{"compound": "YZr2Au", "space_group": "P4mm", "system": "on the lattice of YZr2Ni", "method": "PBEsol", "phonon-limited in-plane resistivity ρ_ab at room temperature [μΩ-cm]": 49.60, "ρ_ph(300 K) along c [μΩ-cm]": 59.08, "e-ph coupling constant": 0.778, "electronic MFP λ_e (T = 300 K) [nm]": 2.833}
{"compound": "Ta2Nb4C3", "space_group": "P3m1", "method": "r2SCAN", "phonon-limited in-plane resistivity ρ_ab at room temperature [μΩ-cm]": 21.61, "ρ_ph(300 K) along c [μΩ-cm]": 18.81, "e-ph coupling constant": 0.206, "electronic MFP λ_e (T = 300 K) [nm]": 14.16}
{"compound": "Ba2Pt", "space_group": "R-3m", "method": "r2SCAN", "phonon-limited in-plane resistivity ρ_ab at room temperature [μΩ-cm]": 21.28, "ρ_ph(300 K) along c [μΩ-cm]": 24.61, "e-ph coupling constant": 0.131, "electronic MFP λ_e (T = 300 K) [nm]": 17.91}
{"compound": "LaScPS", "space_group": "R3m", "method": "r2SCAN", "phonon-limited in-plane resistivity ρ_ab at room temperature [μΩ-cm]": 17.90, "ρ_ph(300 K) along c [μΩ-cm]": 17.20, "e-ph coupling constant": 0.275, "electronic MFP λ_e (T = 300 K) [nm]": 9.807}
{"compound": "HfZn", "space_group": "P4/mmm", "system": "on the lattice of TiZn", "method": "PBEsol", "phonon-limited in-plane resistivity ρ_ab at room temperature [μΩ-cm]": 10.21, "ρ_ph(300 K) along c [μΩ-cm]": 22.16, "e-ph coupling constant": 0.512, "electronic MFP λ_e (T = 300 K) [nm]": 6.439}
{"compound": "Ta3In", "space_group": "P4/mmm", "method": "r2SCAN", "phonon-limited in-plane resistivity ρ_ab at room temperature [μΩ-cm]": 23.23, "ρ_ph(300 K) along c [μΩ-cm]": 45.05, "e-ph coupling constant": 0.341, "electronic MFP λ_e (T = 300 K) [nm]": 6.351}
{"compound": "ZrPdGe2", "space_group": "P4/nmm", "system": "on the lattice of ZrAuGe2", "method": "PBEsol", "phonon-limited in-plane resistivity ρ_ab at room temperature [μΩ-cm]": 37.50, "ρ_ph(300 K) along c [μΩ-cm]": 57.74, "e-ph coupling constant": 0.443, "electronic MFP λ_e (T = 300 K) [nm]": 4.802}
{"compound": "LuZrGe", "space_group": "P4/nmm", "method": "r2SCAN", "phonon-limited in-plane resistivity ρ_ab at room temperature [μΩ-cm]": 34.51, "ρ_ph(300 K) along c [μΩ-cm]": 101.9, "e-ph coupling constant": 0.368, "electronic MFP λ_e (T = 300 K) [nm]": 5.320}
{"compound": "V", "space_group": "Im-3m", "system": "+1.5% uniaxial strain along [111]", "method": "PBEsol", "phonon-limited in-plane resistivity ρ_ab at room temperature [μΩ-cm]": 25.35, "ρ_ph(300 K) along c [μΩ-cm]": 24.94, "e-ph coupling constant": 1.720, "electronic MFP λ_e (T = 300 K) [nm]": 1.543, "experiment": "unstrained V (Im-3m): resistivity = 19.6 μΩ cm (electrical conductivity), electron–phonon coupling constant = 0.82 (inversion of superconducting tunnelling spectra); unstrained V (bcc, Im-3m): resistivity = 20.1 μΩ cm (300 K, recommended, pure, corrected for thermal expansion)"}
{"compound": "YZr3Al8", "space_group": "R3m", "method": "PBEsol", "remark": "doubtful", "phonon-limited in-plane resistivity ρ_ab at room temperature [μΩ-cm]": 36.60, "ρ_ph(300 K) along c [μΩ-cm]": 33.31, "e-ph coupling constant": 0.138, "electronic MFP λ_e (T = 300 K) [nm]": 9.246}
{"compound": "HfZrCu2", "space_group": "P4mm", "method": "r2SCAN", "phonon-limited in-plane resistivity ρ_ab at room temperature [μΩ-cm]": 17.30, "ρ_ph(300 K) along c [μΩ-cm]": 26.29, "e-ph coupling constant": 0.380, "electronic MFP λ_e (T = 300 K) [nm]": 6.186}
{"compound": "Hf2GeSb3", "space_group": "P-4m2", "method": "r2SCAN", "phonon-limited in-plane resistivity ρ_ab at room temperature [μΩ-cm]": 29.88, "ρ_ph(300 K) along c [μΩ-cm]": 141.4, "e-ph coupling constant": 0.535, "electronic MFP λ_e (T = 300 K) [nm]": 7.170}
{"compound": "Sc2AuAl3", "space_group": "R-3m", "method": "r2SCAN", "phonon-limited in-plane resistivity ρ_ab at room temperature [μΩ-cm]": 22.54, "ρ_ph(300 K) along c [μΩ-cm]": 14.63, "e-ph coupling constant": 0.381, "electronic MFP λ_e (T = 300 K) [nm]": 5.816}
{"compound": "NiSnTe2", "space_group": "R-3m", "method": "r2SCAN", "phonon-limited in-plane resistivity ρ_ab at room temperature [μΩ-cm]": 18.36, "ρ_ph(300 K) along c [μΩ-cm]": 14.86, "e-ph coupling constant": 0.581, "electronic MFP λ_e (T = 300 K) [nm]": 5.878}
{"compound": "ScPd5Al4", "space_group": "P4/mmm", "method": "r2SCAN", "phonon-limited in-plane resistivity ρ_ab at room temperature [μΩ-cm]": 11.50, "ρ_ph(300 K) along c [μΩ-cm]": 18.30, "e-ph coupling constant": 0.512, "electronic MFP λ_e (T = 300 K) [nm]": 9.569}
{"compound": "NbAu3", "space_group": "P6_3/mmc", "system": "on the lattice of NbPd3", "method": "PBEsol", "phonon-limited in-plane resistivity ρ_ab at room temperature [μΩ-cm]": 94.39, "ρ_ph(300 K) along c [μΩ-cm]": 100.2, "e-ph coupling constant": 1.183, "electronic MFP λ_e (T = 300 K) [nm]": 2.342}
{"compound": "TiZnIn2", "space_group": "P4/mmm", "system": "on the lattice of ScZnIn2", "method": "r2SCAN", "phonon-limited in-plane resistivity ρ_ab at room temperature [μΩ-cm]": 16.07, "ρ_ph(300 K) along c [μΩ-cm]": 15.38, "e-ph coupling constant": 0.227, "electronic MFP λ_e (T = 300 K) [nm]": 11.93}
{"compound": "elemental potassium", "space_group": "Im-3m", "system": "-2% biaxial strain in the (001) plane", "method": "PBEsol", "phonon-limited in-plane resistivity ρ_ab at room temperature [μΩ-cm]": 5.723, "ρ_ph(300 K) along c [μΩ-cm]": 5.609, "e-ph coupling constant": 0.129, "electronic MFP λ_e (T = 300 K) [nm]": 38.49, "experiment": "unstrained K (Im-3m): resistivity = 7.39 μΩ cm (polycrystal, 298 K), resistivity = 7.19 μΩ cm (293 K), electron–phonon coupling constant = 0.13 (empirical, from tunnelling, Tc and specific heat)"}
{"compound": "BaLaTi2O5", "space_group": "P4/mmm", "method": "r2SCAN", "phonon-limited in-plane resistivity ρ_ab at room temperature [μΩ-cm]": 39.12, "ρ_ph(300 K) along c [μΩ-cm]": 162.8, "e-ph coupling constant": 0.508, "electronic MFP λ_e (T = 300 K) [nm]": 4.694}
{"compound": "Y3CuSi2Al3", "space_group": "P-62m", "method": "r2SCAN", "phonon-limited in-plane resistivity ρ_ab at room temperature [μΩ-cm]": 31.92, "ρ_ph(300 K) along c [μΩ-cm]": 49.75, "e-ph coupling constant": 0.412, "electronic MFP λ_e (T = 300 K) [nm]": 6.245}
{"compound": "Ca2Pd3Ga", "space_group": "R-3m", "method": "r2SCAN", "phonon-limited in-plane resistivity ρ_ab at room temperature [μΩ-cm]": 20.56, "ρ_ph(300 K) along c [μΩ-cm]": 10.18, "e-ph coupling constant": 0.292, "electronic MFP λ_e (T = 300 K) [nm]": 10.98}
{"compound": "AuCu2Zn", "space_group": "P4/mmm", "method": "r2SCAN", "phonon-limited in-plane resistivity ρ_ab at room temperature [μΩ-cm]": 4.489, "ρ_ph(300 K) along c [μΩ-cm]": 5.481, "e-ph coupling constant": 0.287, "electronic MFP λ_e (T = 300 K) [nm]": 17.75}
{"compound": "InAg6Al", "space_group": "P4/mmm", "method": "r2SCAN", "phonon-limited in-plane resistivity ρ_ab at room temperature [μΩ-cm]": 6.281, "ρ_ph(300 K) along c [μΩ-cm]": 6.541, "e-ph coupling constant": 0.367, "electronic MFP λ_e (T = 300 K) [nm]": 15.52}
{"compound": "V2PdAuS4", "space_group": "P-3m1", "method": "PBEsol", "remark": "doubtful", "phonon-limited in-plane resistivity ρ_ab at room temperature [μΩ-cm]": 52.88, "ρ_ph(300 K) along c [μΩ-cm]": 480.1, "e-ph coupling constant": 0.249, "electronic MFP λ_e (T = 300 K) [nm]": 4.600}